{"compound": "Zn3BiI3", "space_group": "Pm", "method": "DFT-r2SCAN", "remark": "without LO-TO splitting", "highest optical phonon frequency at Γ [1/cm]": 213}
{"compound": "ordered Ba0.5Sr0.5GaSn", "space_group": "No. 99", "system": "cell parameters taken from BaSrGa2Al2", "method": "HISS", "density of states within about 0.2 eV of the Fermi energy [states/eV per atom]": 0.562}
{"compound": "TiVGe", "space_group": "No. 139", "method": "DFT-HSE06", "remark": "doubtful: it includes the strain energy of another functional's geometry", "heat of formation [eV/atom]": -0.68}
{"compound": "Cd2Pb2ZnSe5", "space_group": "No. 160", "method": "DFT-HSE06", "computed smallest valence-to-conduction band gap at the same k-point [eV]": 1.643}
{"compound": "Ni2Ge", "space_group": "No. 194", "system": "+1% biaxial strain parallel to (11-20)", "method": "vdW-DF3-opt1", "density of states within about 0.2 eV of the Fermi energy [states/eV per atom]": 0.618}
{"compound": "Nb", "space_group": "No. 229", "method": "DFT-PBEsol", "density of states within about 0.2 eV of the Fermi energy [states/eV per atom]": 1.509, "Fermi velocity averaged over the Fermi surface [10⁵ m/s]": 5.678, "direction-averaged Drude plasma frequency [eV]": 9.438, "orientationally averaged ρλ figure of merit [10⁻¹⁶ Ω m²]": 3.823, "experiment": "plasma energy 7.21 eV (from infrared Drude fit, optical), product of resistivity and mean free path 3.7 10⁻¹⁶ Ω m² (the empirical constant of Goodman and Kuhn)"}
{"compound": "MoB2", "space_group": "Pmmn", "method": "TM", "density of states within about 0.2 eV of the Fermi energy [states/eV per atom]": 0.195}
{"compound": "YAgSn2S4", "space_group": "No. 10", "method": "DFT-PBEsol", "remark": "doubtful", "me* [m₀]": 0.33}
{"compound": "MgCd3SeTe3", "space_group": "Pmm2", "system": "-1% uniaxial strain along [010]", "method": "DFT-PBEsol", "remark": "without LO-TO splitting", "highest optical phonon frequency at Γ [1/cm]": 267}
{"compound": "Sc2AlN3", "space_group": "No. 11", "method": "DFT (LDA)", "remark": "doubtful: it includes the strain energy of another functional's geometry", "heat of formation [eV/atom]": -2.03}
{"compound": "ordered In0.5Ga0.5S0.5Se0.5", "space_group": "No. 8", "method": "rev-vdW-DF2", "remark": "without LO-TO splitting", "highest optical phonon frequency at Γ [1/cm]": 282}
{"compound": "LaSc3O6", "space_group": "No. 146", "method": "DFT-PBEsol", "V/N [Å3/atom]": 12.5}